1. KAsF4 [No. 5]: r2SCAN+D3(BJ)-ATM (remark: doubtful) direction-averaged hole mass m_h (harmonic mean) 6.388 m₀
2. HfS3 (hafnium trisulfide) [No. 11], [010] axis strained uniaxially by +1.5%: LDA (VWN) computed energy gap 0.99 eV; vs measured: unstrained HfS3 (P21/m): band gap 1.95 eV
3. WMoN2 [No. 38]: HISS computed energy gap 0.00 eV
4. Sr2AgO4 [No. 139]: MACE-MPA-0 (machine-learned potential) B_0 96 GPa